HgAsP in R3m / DFT-r2SCAN / formation energy per atom 0.04 eV atom⁻¹
Co4AlInGaGe in Pmm2 / r2SCAN+rVV10 / mean atomic volume 12.4 Å³/atom
Mg2ZnO3 in I4/mmm / DFT-PBEsol (remark: doubtful) / c-axis lattice thermal conductivity at 300 K 13.38 W m⁻¹ K⁻¹
PdPtSi2 in Pmc21 / DFT-HSE06 / formation energy per atom -0.73 eV atom⁻¹
HgBe3STe3 in Amm2 / DFT-r2SCAN / mean atomic volume 23.4 Å³/atom
BaAuIn in P-6m2 / r2SCAN+rVV10 / formation energy per atom -0.69 eV atom⁻¹
LiS2 in P21/c / DFT-HSE06 / calculated band-gap energy 1.36 eV
KAlS2 in C2 / DFT-r2SCAN (remark: doubtful) / m_h* (harmonic average over directions) 2.538 m_0
1T-VS2 in P-3m1 / MS1 / electronic DOS in a window of about ±0.4 eV centered on the Fermi energy 0.520 states/eV per atom / spin polarisation in the vicinity of the Fermi level 78.76 % / max. atomic spin moment m_s 1.200 Bohr magnetons
ordered Cs1.5K0.5AuAs0.5P0.5 in Pm / DFT-r2SCAN / calculated minimum direct band gap 1.138 eV
YTaC2 in R-3m / PET-OMat-S (machine-learned potential) / mean atomic volume 13.2 Å³/atom
10H-SiC in P3m1, under uniaxial strain of +1% in the [0001] direction / DFT-HSE06 / calculated minimum direct band gap 4.143 eV; vs measured: unstrained SiC (cubic, F-43m): smallest direct gap = 6.0 eV (300 K)
ordered Mg0.2Hg0.8S0.8Se0.2 in R3m / mBJ / m_h* (harmonic average over directions) 0.333 m_0
Pt2AuZn3 in P4/mmm, at 1.5 GPa / DFT-PBEsol / mean atomic volume 14.3 Å³/atom
CsKZrF6 in P312, (10-10)-plane biaxial strain: -1.5% / DFT-r2SCAN / mean atomic volume 22.8 Å³/atom
ordered Sr0.8Ba0.2Te in I4/mmm / revM06 / calculated band-gap energy 3.75 eV
baddeleyite TiO2, (001)-plane biaxial strain: +1.5% / DFT-HSE06 / calculated band-gap energy 4.05 eV; vs measured: unstrained TiO2 (anatase, I41/amd): band gap = 3.26 eV
TaNbN in P31m / DFT-PBEsol (remark: without LO-TO splitting) / highest-frequency Γ mode without LO–TO splitting 617 cm⁻¹
KSr2AsO in P4/mmm / r2SCAN+rVV10 / mean atomic volume 24.9 Å³/atom
As4O2SeS3 in P1 / r2SCAN+D4 (remark: doubtful: it includes the strain energy of another functional's geometry) / ΔH_mix relative to As2OS2 (P1) and As2OSe2 (P1) 5.098 meV/atom
ordered Sr0.5Ca0.5Br2 in P2/m / DFT (LDA) / mean atomic volume 31.3 Å³/atom
AuAgIn3Sn in Pmm2 / HISS / calculated band-gap energy 0.00 eV
BaSrIrGa in R3m / DFT-HSE06 / softest optical mode frequency at q = 0 (negative if unstable) 53.52 cm⁻¹
ZrV3C4 in Pm-3m, using the TaV3C4 cell parameters / PBEsol+DMFT / maximum PM-phase persistent d-shell moment 0.130 Bohr magnetons / max. instantaneous d moment 1.730 Bohr magnetons / quasiparticle mass enhancement 1.168
ZnAl2Se4 in P-42m / DFT-r2SCAN / mean atomic volume 23.9 Å³/atom; vs measured: ZnAl2Se4 (I-4): volume = 23.58 Å³/atom (diffraction)
Ba2NiGe in R3m / DFT-r2SCAN / density 4.636 g/cm3 / average nearest-neighbour interatomic distance 2.890 Å / cell parameter a 4.330 Å / unit-cell parameter c 26.86 Å / average distance from the Ni site to its 3 nearest neighbors 2.500 Å
MgCd2BeS4 in Pm / DFT-r2SCAN / softest optical mode frequency at q = 0 (negative if unstable) 40.59 cm⁻¹ / relative permittivity ε_r (electronic contribution, averaged over directions) 4.866 / isotropically averaged refractive index n(λ → ∞) 2.206
TaW2 in Fd-3m, using the TaV2 cell parameters / DFT-PBEsol / electronic DOS in a window of about ±0.2 eV centered on the Fermi energy 0.925 states/eV per atom / directionally averaged bare plasma frequency 4.207 eV / orientationally averaged ρλ figure of merit 8.682 10⁻¹⁶ Ω m²
SrAgAsO4 in Cmcm / r2SCAN+D4 / formation energy per atom -1.84 eV atom⁻¹
In4P2AsSb in P3m1 / DFT-PBEsol / formation energy per atom -0.12 eV atom⁻¹
Nb3Ru6MnFe2 in Immm / DFT-r2SCAN / net magnetic moment μ 1.18 μ_B/atom
L10 VPt, under uniaxial strain of -2% in the [001] direction / r2SCAN-L / calculated band-gap energy 0.00 eV